Calculated properties

YHfF₇ (yttrium hafnium fluoride) [P2₁] / DFT (r2SCAN) / formation energy -4.25 eV/atom
Ni3Pd2Si5 [P21/c] / DFT (r2SCAN) / volume 13.1 Å³/atom
Ca₂CdO₃ (calcium cadmium oxide) [P3̄m1] / r2SCAN+rVV10 / density 4.99 g/cm³ / energy above competing phases 3 meV/atom / cohesive energy 5.02 eV/atom
Rb2V3O8 [P4bm] / DFT (r2SCAN) / density 3.39 g/cm³ / energy above competing phases -21 meV/atom / cohesive energy 5.53 eV/atom
Zr10Ru3N6 [I4/mmm], (110) surface / DFT (r2SCAN) / work function 3.24 eV
intermetallic TcPt₄ [R3̄m], no spin / DFT (r2SCAN) / density 19.42 g/cm³ / cohesive energy 5.89 eV/atom / states at Fermi level 1.027 per eV per atom
ordered Mg₀.₇₅Zn₀.₂₅Se(3 3 1) surface [P4̄3m] / DFT (r2SCAN) / surface energy 0.66 J/m2
Ta₁₄S₂₉ (tantalum sulfide) [P1] / r2SCAN+rVV10 (remark: the magnetic order is undecided) / magnetic moment 0.02 μB/atom
In₂HfO₅ (indium hafnium oxide) [Pnma] / DFT (r2SCAN) / magnetic moment 0.00 μB/atom
Li₄CdGe₂Te₂Se₅ [Cc] / an optimally tuned hybrid (PBE-based, with a spin-orbit correction) / calculated excess of the least direct gap over the band gap, by the optimally tuned hybrid 0.16 eV
ordered Mg₀.₇₅Zn₀.₂₅Te [I4̄2m] / r2SCAN+rVV10 / density 4.20 g/cm³ / energy above competing phases 13 meV/atom / cohesive energy 3.04 eV/atom
Ca₁₁ThC₂₄ (calcium thorium carbide) [C2/m] / r2SCANh / volume 16.1 Å³/atom
MgSe (magnesium selenide) [I4/m], ion: Mn2+ / a hybrid's calculation of manganese's light (HSE06 ΔSCF on r2SCAN+U's structure, scaled to measurement) / energy of Mn²⁺'s emission 1.78 eV
intermetallic NiBe(3 1 0) surface [Pm3̄m] / DFT (r2SCAN) / work function 4.38 eV
BaLaMgRuO₆ [I4̄] / DFT (r2SCAN) / volume 12.7 Å³/atom
Cu23HgAs7PoS32 [Cm] / r2SCANh / calculated band gap 0.67 eV
rock-salt LuN(1 0 0) surface / r2SCAN+rVV10 / semilocal electron affinity 3.28 eV / semilocal ionisation energy 3.41 eV
SrScS₂ (strontium scandium sulfide) [R3̄m] / DFT (r2SCAN) / shear modulus 51 GPa / Young's modulus 124 GPa
wurtzite BeO / DFT (r2SCAN) / formation energy -2.97 eV/atom [observed: formation enthalpy -145.4 kcal/mol (α, 298 K)]
L10 MnAl / DFT (r2SCAN) / density 4.90 g/cm³ / energy above competing phases -66 meV/atom / cohesive energy 3.73 eV/atom / states at Fermi level 0.36 per eV per atom [observed: MnAl (τ (L1_0), P4/mmm): density 5.2 g/cm³]
RbNaNi₂Ir₂AlSi₃ [P4mm] / r2SCAN+rVV10 / volume 18.1 Å³/atom
Sr₂Th₃Si₃C [P6₃/mcm] / DFT (r2SCAN) / density 6.93 g/cm³ / energy above competing phases 53 meV/atom / cohesive energy 5.31 eV/atom / states at Fermi level 0.07 per eV per atom
Ba₄Lu₂ScHO₇I₂ [I4mm] / an estimate of Ce³⁺'s light (PBEsol ΔSCF and a learned potential's force constants, scaled to measurement) / estimated energy of Ce³⁺'s 5d-4f emission 2.17 eV
Mg2RhN2 [I4/mmm] / DFT (r2SCAN) / magnetic moment 0.00 μB/atom
L12 FeNi₃ [Pm3̄m], element: Fe / DFT (r2SCAN) / range of the isomer shifts of ⁵⁷Fe's sites 0.00 mm/s / quadrupole splitting of ⁵⁷Fe 0.00 mm/s
CoSc5S4 [I4/m], (001) surface / DFT (r2SCAN) (remark: on (001), next to Co and Sc) / energy of NH3's fragments side by side in r2SCAN -2.37 eV
cubic NiP₂ [Pa3̄] / DFT (LDA) / bulk modulus 178 GPa
intermetallic TaNi [P4/nmm] / r2SCAN, from the Fermi surface / mean plasma frequency 4.85 eV
Rb₃BAs₂ [C2/c] / r2SCAN+rVV10 / bulk modulus 17 GPa
CuSc12Ti12N20 [Pm], no spin / DFT (r2SCAN) / density 4.74 g/cm³ / cohesive energy 6.34 eV/atom / states at Fermi level 0.386 per eV per atom
Cs₂NaAs (cesium sodium arsenide) [Cmcm], (1 0 0) face / r2SCAN+rVV10 / surface energy 0.22 J/m2
orthorhombic-I HfO₂(1 1 0) surface [Pbca] / DFT (r2SCAN) / surface energy 1.69 J/m2